Calculated properties

## GdOF [Fddd]
PBE+U results
formation enthalpy: -4.12 eV atom⁻¹
experimental value: GdOF (R-3m): formation enthalpy = -1201 kJ/mol (powder, 298 K, oxide melt drop solution calorimetry)

## InYSi<sub>2</sub>O<sub>7</sub> [C2]
PBEsol results
remark: doubtful: it includes the strain energy of another functional's geometry
formation enthalpy: -2.77 eV atom⁻¹

## Bi<sub>2</sub>Zn<sub>3</sub>Pt<sub>3</sub> [Pmm2]
PBEsol results
formation enthalpy: -0.08 eV atom⁻¹

## SiO2 [C2/c]
r2SCAN results
remark: doubtful: it includes the strain energy of another functional's geometry
formation enthalpy: -2.92 eV atom⁻¹
experimental value: SiO2 (tridymite): formation enthalpy = -217.1 kcal/mol, or -3.138 eV/atom

## Ba2ZrGeO6 [Amm2]
optB86b-vdW results
remark: doubtful: it includes the strain energy of another functional's geometry
formation enthalpy: -2.98 eV atom⁻¹

## YInO3 [R32]
SevenNet-0 (machine-learned potential) results
formation enthalpy: -2.56 eV atom⁻¹

## Ag<sub>2</sub>CdGe [Fm-3m]
PBE results
formation enthalpy: 0.13 eV atom⁻¹

## V2SiGe3 [Amm2]
PBE+SOC results
remark: doubtful: it includes the strain energy of another functional's geometry
formation enthalpy: -0.18 eV atom⁻¹

## AlInSc<sub>2</sub>N<sub>4</sub> [R-3m]
PBE results
remark: doubtful: it includes the strain energy of another functional's geometry
formation enthalpy: -1.13 eV atom⁻¹

## 1T-TiTe<sub>2</sub> [P-3m1]
SevenNet-0 (machine-learned potential) results
remark: doubtful: it includes the strain energy of another functional's geometry
formation enthalpy: -0.72 eV atom⁻¹
experimental value: formation enthalpy = -50.9 kcal/mol

## Y2Pd8GaAl [Cmmm]
PET-OMat-S (machine-learned potential) results
formation enthalpy: -0.81 eV atom⁻¹

## NbScSe<sub>6</sub>, nanosheet
MACE-MPA-0 (machine-learned potential) results
remark: doubtful
formation enthalpy: -0.84 eV atom⁻¹

## Co<sub>9</sub>EuGe<sub>2</sub> [I4<sub>1</sub>/amd]
PBE+U results
formation enthalpy: -0.05 eV atom⁻¹

## MgSrF<sub>4</sub> [P4/mmm]
PBE+D3(BJ) results
remark: doubtful: it includes the strain energy of another functional's geometry
formation enthalpy: -3.59 eV atom⁻¹

## CoMnLa<sub>2</sub>Si<sub>2</sub> [P-4m2]
PBE results
formation enthalpy: -0.57 eV atom⁻¹

## ScInSe<sub>3</sub> [P6<sub>3</sub>/mmc]
SevenNet-0 (machine-learned potential) results
formation enthalpy: -0.99 eV atom⁻¹